Formula  Symmetry  Case  Method  Remark  Result  measured
trigonal ScGaAl₂N₄  P3m1, #156  at 6 GPa  WC  -  calculated Eg (direct) 3.173 eV  -
hexagonal La₂CdCuSi₂  P-6m2, #187  -  r2SCAN  doubtful: two programs disagree under PBEsol  unscreened plasma frequency along c 1.548 eV  -
alpha-cadmium diphosphide  -  biaxially strained by +1.2% in the (001) plane  PBEsol  -  cell volume per atom 23.1 Å³ per atom  unstrained CdP2 (Pna21): volume 23.07 Å³/atom (diffraction)
tetragonal NaAg₂PoF  P4/mmm, #123  -  LAK  doubtful: it includes the strain energy of another functional's geometry  ΔH_mix relative to Na₃PoF (Pm-3m) and Ag₃PoF (Pm-3m) -37.97 meV per atom  -
orthorhombic V₆AlSn  Amm2, #38  -  r2SCAN  doubtful  resistivity ρ at 300 K 145.4 μΩ·cm  -
rhombohedral Cd₅Mn₃Se₄Te₄  R3m, #160  -  r2SCAN  not the ground state  maximum local spin moment 4.597 Bohr magnetons  -
NbGaF6  P312  +1.6% biaxial strain in the (0001) plane  rMS-RPBEl  -  strain energy -0.332 meV per atom; mean biaxial stress (tension positive) 0.143 GPa  -
zinc-blende beryllium sulfide  F-43m, #216  biaxially strained by +1.5% in the (001) plane  PBEsol  -  cell volume per atom 14.4 Å³ per atom  -
orthorhombic Ga₃AlP₃Sb  Amm2, #38  at the lattice parameters of Ga₃AlAs₃Sb  HSE06  -  calculated Eg (direct) 0.925 eV  -
Sn4S5  I4/m  +2.4% biaxial strain in the (110) plane  r2SCAN  without LO-TO splitting  highest optical phonon frequency at Γ 217 cm-1  -
Be2CdZn2Te5  I-4m2  -  PBEsol  -  incompressibility 52 GPa  -
cubic ScTiAl₆  Fm-3m, #225  -  TM  -  density of states within about 0.4 eV of the Fermi energy 0.418 states/eV per atom; ΔH_mix relative to TiAl₃ (Pm-3m) and ScAl₃ (Pm-3m) 6.385 meV per atom  -
tetragonal ordered Ga₀.₂Al₀.₈P  I-4, #82  biaxially strained by -0.5% in the (110) plane  PET-MAD-S 1.6 (machine-learned potential)  -  cell volume per atom 20.3 Å³ per atom  -
rhombohedral In₆AlAs₆Sb  R3m, #160  -  r2SCAN  -  min. optical phonon freq. at Γ (imag. as negative) 24.88 cm-1; average κL at 300 K 13.29 W m-1 K-1; phonon thermal conductivity perpendicular to the c-axis at 300 K 14.60 W m-1 K-1; κL along the c axis at 300 K 10.68 W m-1 K-1; average κL at 300 K (isotopically pure) 13.32 W m-1 K-1  -
hexagonal CaAlAsO  P6₃mc, #186  -  r2SCAN+D3(BJ)-ATM  -  static εr 11.3  -
Ta2Mo3  Fmmm  -  TM  -  cell volume per atom 16.4 Å³ per atom  -
Ti3W5  Cmmm  -  HSE06  -  cell volume per atom 15.8 Å³ per atom  -
tetragonal LaIrIn₅  P4/mmm, #123  -  SCAN  -  cell volume per atom 23.8 Å³ per atom  -
Al2Se5  I4/m  -  r2SCANh  -  calculated VBM–CBM gap 2.41 eV  -
cubic Li₂RuIn  F-43m, #216  -  LDA  -  incompressibility 88 GPa  -
monoclinic GdSiO  C2/m, #12  -1% uniaxial deformation along [11-20]  HSE06  -  maximum local spin moment 6.931 Bohr magnetons; strain energy 0.964 meV per atom; uniaxial stress (+ tensile, − compressive) -1.735 GPa  -
In2B2AsBi3  C2  -  HSE06  -  formation energy per atom 0.35 eV per atom  -
tetragonal SrMg₆Y  P4/mmm, #123  -  PBEsol  -  density of states within about 0.2 eV of the Fermi energy 0.848 states/eV per atom  -
tetragonal Ti₂W₂N₃  I4/mmm, #139  -  r2SCAN  -  density of states within about 0.2 eV of the Fermi energy 0.333 states/eV per atom  -